First-principles data

## trigonal BaBi2O6 (space group P-31m)
DFT-r2SCAN results
volume: 17.5 Å³/atom

## rutile GeO2 (space group P42/mnm)
r²SCANh results
volume: 9.2 Å³/atom
experiment: volume = 9.26 Å³/atom (diffraction)

## trigonal Mg2In2SeS4 (space group P-3m1)
r²SCAN+rVV10 results
volume: 22.9 Å³/atom

## monoclinic Al4GeO8 (space group C2/m)
DFT-HSE06 results
volume: 9.9 Å³/atom

## Ti2Si2O7 (space group C2/m)
DFT-PBEsol results
volume: 10.9 Å³/atom

## cubic YGa3 (space group Pm-3m)
DFT-r2SCAN results
volume: 19.1 Å³/atom

## rhombohedral dibarium nitride (space group R-3m)
r²SCAN+rVV10 results
volume: 34.7 Å³/atom
experiment: volume = 35.03 Å³/atom (293 K, diffraction)

## orthorhombic CaPrCrO4 (space group Cmc21)
r²SCAN+U results
volume: 12.6 Å³/atom